MoHf₃Si₄ (space group No. 6) was studied in GGA-PBE, where its theoretical density equals 9.341 g/cm3, its average distance from each atom to its closest neighbor equals 2.567 Å, its lattice constant a equals 5.145 Å, its lattice parameter b equals 3.862 Å, its c equals 6.656 Å and its β (conventional cell) equals 91.24 degrees.

Mn2PtNi5 (space group P4/mmm) (-3% uniaxial strain along [100]) was studied in GGA-PBEsol, where its magnetic moment equals 1.15 μ_B/atom.

ordered SnTe₁.₅S₀.₅ (space group No. 166) was studied in r²SCAN, where its density of states N(E) averaged over approximately EF ± 0.4 eV equals 0.405 states/eV per atom.

Within revPBE, InAg (space group No. 166) (remark: doubtful) is found to have a mean Fermi velocity ⟨vF⟩ of 12.22 10⁵ m/s.

Hf₂ZrPb₃O₉ (space group No. 164) was studied in r2SCAN+rVV10, where its mean atomic volume equals 14.1 Å^3/atom.

Within MEAM (force field), Ni₆FeMn (space group No. 123) (-2.25% (110) biaxial strain) is found to have a strain energy of 12.09 meV per atom and an average in-plane stress (σxx + σyy)/2 (tensile > 0) of -7.780 GPa.

RbBr2F (space group P4/mmm) was studied in GGA-PBE, where its heat of formation equals -1.42 eV/atom.

GeSi7 (space group Pm) (+1.2% uniaxial strain along [001]) was studied in r²SCAN, where its lattice constant a equals 6.354 Å, its lattice parameter b equals 3.838 Å, its c equals 6.741 Å, its theoretical density equals 2.719 g/cm3, its average distance from each atom to its closest neighbor equals 2.362 Å and its distance from germanium to the closest atom in its first coordination shell equals 2.386 Å.

Eu2FeGa8 (space group P4/mmm) was studied in PBE+U, where its largest atomic spin magnetic moment equals 6.660 μ_B.

SnCd₆Se₇ (space group No. 139) was studied in GGA-PBE (remark: doubtful), where its density of states N(E) averaged over approximately EF ± 0.4 eV equals 0.138 states/eV per atom.

Within EAM (force field), NiCo₂Pt₃ (space group No. 65) is found to have a mean atomic volume of 12.8 Å^3/atom.

Mo₄W₃ (space group No. 160) (uniaxially strained by +0.75% along [0001]) was studied in GGA-PBEsol, where its lattice constant a equals 4.430 Å, its c equals 19.21 Å, its theoretical density equals 14.27 g/cm3, its average distance from each atom to its closest neighbor equals 2.716 Å, its distance from tungsten to the closest atom in its first coordination shell equals 2.716 Å and its distance from tungsten to the furthest atom in its first coordination sphere equals 2.745 Å.

Zr₂GeSiO₈ (space group No. 82) (-3% (001) biaxial strain) was studied in GGA-PBEsol, where its strain component in the direction normal to (001) equals 2.910 %.

Within GGA-PBEsol, Sr2AgO6I (space group Fm-3m) (remark: doubtful) is found to have a polycrystalline longitudinal sound velocity of 4.891 km s⁻¹, a transverse acoustic velocity vT in polycrystalline form of 1.983 km s⁻¹ and a θD from the mean sound velocity of 276.8 K.

Within GGA-PBEsol, RbInS2 (space group I-42d) is found to have a mean atomic volume of 29.6 Å^3/atom. Experimentally, RbInS2 (C2/c) has a volume of 29.33 Å³/atom (diffraction).

Within SevenNet-l3i5 (machine-learned potential), IrScKO₄ (space group No. 107) (remark: without LO-TO splitting) is found to have a highest phonon wavenumber at q = 0 (without LO–TO splitting) of 682 1/cm.

L12 Co₃Nb (under 7.5 GPa) was studied in GGA-PBEsol, where its incompressibility equals 297 GPa.

Within GGA-PBEsol, MoRe6Co (space group P-6m2) (+2% biaxial strain in the (11-20) plane) is found to have a strain component in the direction normal to (11-20) of -1.667 %.

cubic perovskite SnSrO₃ was studied in GGA-PBEsol, where its incompressibility equals 157 GPa.

Co3Pt2Cu3 (space group P4mm) was studied in GGA-PBE, where its magnetic moment equals 0.72 μ_B/atom.

Within DFT-LDA, a sheet of As (+1% uniaxial strain in its plane, at right angles to a shortest lattice vector) is found to have a strain energy of 0.151 meV per atom and an in-plane uniaxial stress (+ tensile, − compressive) of 0.145 N/m.

Within GGA-PBEsol, Al₁₂CuRu (space group No. 38) (under 2.5 GPa) is found to have a distance from ruthenium to the furthest atom in its first coordination sphere of 2.627 Å and a volumetric strain of -2.337 %.

Ga₃O₄ (space group No. 227) was studied in GGA-PBE, where its theoretical density equals 5.654 g/cm3, its average distance from each atom to its closest neighbor equals 2.054 Å, its lattice constant a equals 8.626 Å and its average first-shell bond length around the Ga site equals 2.055 Å.

Within GGA-PBEsol, In₃Sc₂YN₆ (space group No. 99) (ordered P4mm structure with 40% unlike-atom pairs) is found to have a lattice constant a of 3.287 Å, a c of 13.83 Å, a theoretical density of 6.753 g/cm3 and an average distance from each atom to its closest neighbor of 2.262 Å.